First-principles data

When InGa<sub>2</sub>Sb<sub>3</sub> in P3m1 is calculated with PET-OMAD-S (machine-learned potential) (remark: without LO-TO splitting), the highest phonon wavenumber at q = 0 (without LO–TO splitting) is 207 cm-1.

When Li<sub>2</sub>NbTaO<sub>6</sub> in R3 (on the lattice of Li2NbBiO6) is calculated with GGA-PBE (remark: doubtful), the hole effective mass m<sub>h</sub>* harmonically averaged over directions is 2.453 m_0.

We ran LAK on ZnSiN<sub>2</sub> (zinc silicon nitride) in P3m1 (+0.75% biaxial strain in the (0001) plane) and found that its theoretical E<sub>gap</sub> is 1.31 eV.

We ran rev-vdW-DF2 on HfNb<sub>2</sub>VC<sub>4</sub> in R3m (-0.5% biaxial strain in the (0001) plane) and found that its volume per atom is 10.9 A^3/atom.

We ran GGA-PBEsol on BaSrZr<sub>2</sub>O<sub>6</sub> in P4/mmm (P4/mmm order with 33% unlike pairs) (remark: doubtful: it includes the strain energy of another functional's geometry) and found that its total-energy difference E − E(ordered Imm2) is 15.17 meV per atom.

When NaNdO<sub>2</sub> in I4<sub>1</sub>/amd (on the lattice of NaGdO2) is calculated with HSEsol, the theoretical E<sub>gap</sub> is 3.81 eV.

When MgZnSSe in P3m1 (+3% biaxial strain in the (0001) plane, other dimensions held) is calculated with GGA-PBE, the electron effective mass m* is 0.16 m_0.

We ran r²SCAN on CuGe<sub>3</sub>Te<sub>4</sub> in Cmmm (at 4 GPa) and found that its average DOS within approximately ±0.2 eV of the Fermi level is 0.353 states/eV per atom.

When La<sub>4</sub>BiSb in Fmm2 is calculated with GGA-PBE, the unit-cell edge length a is 6.626 angstrom, the b is 6.627 angstrom, the length of lattice vector c is 18.41 angstrom, the density is 7.281 g/cm³ and the average nearest-neighbor distance is 3.347 angstrom.

When BCT-zinc oxide is calculated with GGA-PBEsol, the enthalpy of formation is -1.46 eV per atom. Experimentally, ZnO (P63mc) has a formation enthalpy of -83.17 kcal/mol (powder, 298 K, inactive, BET 0.5 m2/g).

When a 2D slab of PdTe<sub>2</sub> (palladium ditelluride) is calculated with WC, the electron affinity (EA) is 3.88 eV.

When alpha-calcium fluoride (+2.4% biaxial strain in the (001) plane, other dimensions held) is calculated with PET-OMat-S+D3(BJ) (machine-learned potential), the strain energy is 9.504 meV per atom and the average in-plane stress (tensile positive) is 4.392 GPa.

We ran r²SCAN on KBiHf<sub>2</sub>O<sub>6</sub> in Pmm2 (+3% uniaxial strain along [010], other dimensions held) (remark: doubtful) and found that its electron effective mass m* is 1.19 m_0.

When a sheet of MnFeP2Se6 is calculated with GGA-PBEsol (remark: doubtful: the run may have ended in a false, metastable or unconverged electronic or spin state), the net magnetization is 0.80 Bohr magnetons per atom.

We ran PET-OMat-S (machine-learned potential) on Cs<sub>2</sub>Ge<sub>2</sub>Cl<sub>3</sub>Br<sub>3</sub> in P-4m2 (remark: without LO-TO splitting) and found that its highest phonon wavenumber at q = 0 (without LO–TO splitting) is 174 cm-1.

We ran SevenNet-l3i5 (machine-learned potential) on Pd<sub>4</sub>GeSi<sub>3</sub> in Pm (-2% biaxial strain in the (010) plane) and found that its strain energy is 3.982 meV per atom and its average in-plane stress (tensile positive) is -2.004 GPa.

We ran rev-vdW-DF2 on HS in P41212 and found that its volume per atom is 15.6 A^3/atom.

We ran GFN1-xTB (tight binding) on InGaAl2P4 in P-42m (-2.4% uniaxial strain along [001]) and found that its strain energy is 2.365 meV per atom and its axial stress under uniaxial loading (tensile positive) is -1.336 GPa.

We ran GGA-PBEsol on pyrochlore Y<sub>2</sub>Mn<sub>2</sub>O<sub>7</sub> (spins alternating (001) planes) and found that its volume per atom is 10.9 A^3/atom. Measurements on Y2Mn2O7 (Fd-3m) find a volume of 11.06 Å³/atom (298 K, diffraction).

When MgYGa in P-62m is calculated with GGA-PBEsol, the density is 4.623 g/cm³, the average nearest-neighbor distance is 2.879 angstrom, the unit-cell edge length a is 7.203 angstrom, the length of lattice vector c is 4.387 angstrom and the average Y-site bond length (15 nearest neighbors) is 3.366 angstrom. Experimentally, MgYGa (P-62m) has a = 7.269, c = 4.42 Å (293 K, diffraction).

When Lu<sub>2</sub>GaAlO<sub>6</sub> in P-6m2 is calculated with MACE-MPA-0+D3(BJ) (machine-learned potential), the volume per atom is 11.5 A^3/atom.

When glaserite-type K<sub>3</sub>NaCr<sub>2</sub>O<sub>8</sub> is calculated with PBE+U (remark: doubtful), the electron effective mass m* is 5.96 m_0.

When Mg4Zn4S5Se3 in R3m is calculated with GGA-PBEsol, the volume per atom is 22.0 A^3/atom.

We ran vdW-DF-C09 on Sn<sub>4</sub>CdS<sub>5</sub> in I-4m2 (remark: doubtful: it relaxed to a cell whose proportions differ from the given one's by over 8%) and found that its theoretical E<sub>gap</sub> is 0.00 eV.

We ran revTPSS on rock-salt lead selenide (-1% biaxial strain in the (001) plane) and found that its volume per atom is 28.5 A^3/atom. Experimentally, unstrained PbSe (Fm-3m) has a volume of 28.71 Å³/atom (diffraction).

We ran GGA-PBEsol on NaAuO in Cmme (on the lattice of InAuO) and found that its average nearest-neighbor distance is 2.115 angstrom and its average Na-site bond length (2 nearest neighbors) is 2.334 angstrom.

When W<sub>6</sub>ZnSiS<sub>6</sub> in P-6 is calculated with PET-OMAD-S (machine-learned potential), the minimum optical phonon frequency ω<sub>min</sub> at the Γ point (imaginary modes negative) is 55.97 cm-1.

When Sr<sub>3</sub>Ga in Fm-3m is calculated with GGA-PBEsol, the minimum optical phonon frequency ω<sub>min</sub> at the Γ point (imaginary modes negative) is 48.52 cm-1.

We ran GGA-PBE on ThCr2Si2-type Ba122 (-0.75% biaxial strain in the (110) plane) (remark: doubtful) and found that its unit-cell edge length a is 3.965 angstrom, its length of lattice vector c is 12.53 angstrom, its density is 6.725 g/cm³, its average nearest-neighbor distance is 2.532 angstrom, its minimum distance from As to its nearest neighbors is 2.317 angstrom and its d<sub>max</sub> from As to its first coordination shell is 2.317 angstrom. As measured, unstrained BaFe2As2 (tetragonal ThCr2Si2-type, I4/mmm) has a = 3.957, c = 12.969 Å (175 K, neutron powder diffraction).

When Al<sub>6</sub>PAs<sub>3</sub>Sb<sub>2</sub> in P3m1 (-0.8% biaxial strain in the (10-10) plane) is calculated with HSE06@PBE, the theoretical lowest direct band-gap energy E<sub>dir</sub> is 0.972 eV.

We ran PBE+D3(BJ) on NbMoSe<sub>3</sub>S in P3m1 (+3% biaxial strain in the (0001) plane, other dimensions held) and found that its DOS at E<sub>F</sub> is 0.538 states/eV per atom, its strain energy is 23.73 meV per atom and its average in-plane stress (tensile positive) is 6.008 GPa.

We ran GFN1-xTB (tight binding) on 2H-SiGe and found that its polycrystalline shear modulus in the Voigt-Reuss-Hill approximation is 37.59 GPa, its VRH Young's modulus is 96.76 GPa and its total energy with respect to the P3m1 structure is 8.97 meV per atom.